GdPd<sub>3</sub> (space group Pm-3m) / r2SCAN / energy of formation: -0.85 eV/atom; vs measured: formation enthalpy = -319 kJ/mol (powder, direct synthesis calorimetry)
Sc<sub>2</sub>FeSi<sub>2</sub> (space group C2/m) / r2SCAN / elongation of the equilibrium shape: 1.16 / flatness of the equilibrium shape: 1.17 / share of the equilibrium shape on its main form of face: 23 % / mean surface energy of the equilibrium shape: 1.583 J/m² / formation energy of a 5 nm particle: -0.511 eV per atom / sphericity of the equilibrium shape: 0.92